Simulation summary

[r2SCAN+D4] monoclinic Cu2S4SiZn (space group Pc, monoclinic), under biaxial strain of +0.75% in the (001) plane: cell volume per atom = 18 A^3/atom; vs experiment: unstrained Cu2S4SiZn (Pmn21): volume 18.26 Å³/atom (296 K, diffraction)
[PET-MAD-S 1.6 (machine-learned potential)] Ba4AsSbBr2 (space group P2/m): B0 = 24 GPa